Simulation summary

La3O4 in R-3m, No. 166 was studied in r2SCAN, where its mean atomic volume equals 17 Å3/atom.
Within r2SCAN, La4ThO5Te3 in P4/nmm is found to have a mean atomic volume of 22 Å3/atom.
MgZrRh2 in P4/mmm was studied in r2SCAN, where its mean atomic volume equals 16 Å3/atom.
Within r2SCAN, ThTi2O6 in C2/m is found to have a mean atomic volume of 13 Å3/atom. Measurements on it find a volume of 12.86 Å³/atom (diffraction).
Within r²SCAN+U, KLaBiSb3O11 in P23, No. 195 is found to have a mean atomic volume of 13 Å3/atom.
Within r2SCAN, IrSn2 in Fm-3m is found to have a mean atomic volume of 22 Å3/atom. In the lab, it shows a volume of 21.22 Å³/atom (diffraction).
Ba2La6Ni8Sn15Sb in Pmm2, No. 25 was studied in r2SCAN, where its mean atomic volume equals 24 Å3/atom.
Ir2Mo3O12 in R-3c was studied in r²SCAN+U, where its mean atomic volume equals 17 Å3/atom.
silicon dioxide in C2, No. 5 was studied in r²SCAN+rVV10, where its mean atomic volume equals 17 Å3/atom. Measurements on SiO2 (P3221) find a volume of 12.56 Å³/atom (diffraction).
Within r²SCAN+rVV10, InSnS2Cl in Pnma, No. 62 is found to have a mean atomic volume of 24 Å3/atom.
AlTi36N40 in P-4, No. 81 was studied in r2SCAN, where its mean atomic volume equals 10 Å3/atom.
Ru4Ge3Si in R3 was studied in HSE06, where its mean atomic volume equals 14 Å3/atom.
BaLaPd2 in Amm2, No. 38 was studied in r2SCAN, where its mean atomic volume equals 28 Å3/atom.
Within r2SCAN, TaMoN2 in P3m1 is found to have a mean atomic volume of 10 Å3/atom.
orthorhombic platinum silicide in Pnma, No. 62 was studied in r²SCAN+rVV10, where its mean atomic volume equals 15 Å3/atom. Measurements on it find a volume of 14.95 Å³/atom (diffraction).
Ca2PdAu in P4/mmm, No. 123 was studied in r2SCAN, where its mean atomic volume equals 23 Å3/atom.
Within HSE06+D3, Na2SeS4 in P21/c, No. 14 is found to have a mean atomic volume of 22 Å3/atom.
Lu2Ti3O7S2 in P21/m was studied in HSE06, where its mean atomic volume equals 16 Å3/atom.
SnP2S7 in C2, No. 5 was studied in HSE06+D3, where its mean atomic volume equals 25 Å3/atom.
Zr2TeO6 in P21/c was studied in r2SCAN, where its mean atomic volume equals 12 Å3/atom.
Na3Ge3TaSi2O14 in P1 was studied in r2SCAN, where its mean atomic volume equals 12 Å3/atom.
RuPt8 in P-31m, No. 162 was studied in r2SCAN, where its mean atomic volume equals 15 Å3/atom.
Within r2SCAN, Pd3SiTe5 in P31m, No. 157 is found to have a mean atomic volume of 25 Å3/atom.
Ca6Cu22Ga in Fm-3m, No. 225 was studied in r2SCAN, where its mean atomic volume equals 15 Å3/atom.